## ordered In0.5Ga0.5S (100) in Pmn21, #31, 5.7 Å film
HSEsol results
computed smallest direct gap: 1.518 eV

## ordered MoSe0.5S1.5 in Cm, #8, ultrathin sheet, 2 layers
r2SCAN+rVV10 results
computed smallest direct gap: 1.436 eV

## AgAsO2 (001) in C2, #5, 6.3 Å film
WC results
computed smallest direct gap: 2.298 eV

## ordered HgSe0.5Te0.5 (110) in Pmc21, #26, 7.7 Å film
hybrid DFT (HSE06) results
computed smallest direct gap: 1.276 eV

## chalcopyrite ZnSnP2 in I-42d
HSE06@PBE results
computed smallest direct gap: 1.787 eV
measured: band gap = 1.45 eV (298 K)

## HfGeO4 (001) in I41/a, #88, 10.6 Å film
DFT (LDA) results
computed smallest direct gap: 3.644 eV

## karrooite (MgTi2O5) in Cmcm
DFT (LDA) results
computed smallest direct gap: 2.773 eV
measured: band gap = 3.6 eV (298 K)

## MgO (001), 8.5 Å film
hybrid DFT (HSE06) results
computed smallest direct gap: 4.894 eV
measured: bulk MgO (Fm-3m): band gap = 7.6 eV

## Sn3GeS4Se4 in P3m1, sheet, 2 layers
DFT (LDA) results
computed smallest direct gap: 0.326 eV

## GeSc2SeTe3 in Imm2, #44
hybrid DFT (HSE06) results
computed smallest direct gap: 1.047 eV

## CdBe4S3Se2 (11-20) in R3m, #160, 5.4 Å film
DFT (PBEsol) results
computed smallest direct gap: 2.346 eV

## Al6P2As3Sb (010) in Cm, #8, 6.1 Å film
HSE06@PBE results
computed smallest direct gap: 1.867 eV

## GeSb2Se2Te2 in R3m, #160, ultrathin sheet, 1 layer
hybrid DFT (HSE06) results
computed smallest direct gap: 0.802 eV

## ordered GaP0.5As0.5 in Pmn21, #31
revPBE+D3 results
computed smallest direct gap: 1.244 eV
measured: GaP0.5As0.5 (alloy, F-43m): smallest direct gap = 2.04 eV (polycrystal, 1e+17 carriers per cm³, 300 K, electroreflectance)

## α-GeSe in Pnma, #62
DFT (LDA) results
computed smallest direct gap: 0.814 eV
measured: smallest direct gap = 1.21 eV (orthorhombic layered, 300 K, photoreflectance)

## AgAlCl4 in C2/m, #12, ultrathin sheet, 4 layers
PBE+D3(BJ) results
computed smallest direct gap: 3.095 eV

## WMoSe4 in Pmma, sheet, 4 layers
optB88-vdW results
computed smallest direct gap: 1.297 eV
measured: bulk WMoSe4 (alloy, P63/mmc): smallest direct gap = 1.56 eV (optical absorption at room temperature)

## PbI2 (001) in P42/mnm, #136, 4.7 Å film
DFT (PBE) results
computed smallest direct gap: 2.536 eV
measured: bulk PbI2 (P-3m1): band gap = 2.4 eV

## HfSn2S5Se in Cm, #8, ultrathin sheet, 2 layers
rev-vdW-DF2 results
computed smallest direct gap: 0.906 eV

## tetragonal scheelite BiVO4 in I41/a, (001) surface, 11.8 Å film
hybrid DFT (HSE06) results
computed smallest direct gap: 3.491 eV

## PbSe in Cmcm, #63, ultrathin sheet, 2 layers
HSE06@PBE results
computed smallest direct gap: 1.568 eV
measured: bulk PbSe (rocksalt, Fm-3m): smallest direct gap = 0.29 eV (300 K, direct)

## baddeleyite-type TaNO (001), 7.7 Å film
DFT (PBE) results
computed smallest direct gap: 1.989 eV
measured: bulk TaNO (P21/c): smallest direct gap = 2.67 eV (powder, optical)

## YGaO3 (001) in C2/m, #12, 12.0 Å film
DFT (PBEsol) results
computed smallest direct gap: 1.849 eV

## ordered MoSe1.4Te0.6 in Cm, #8, ultrathin sheet, 1 layer
HSE06@PBE results
computed smallest direct gap: 1.953 eV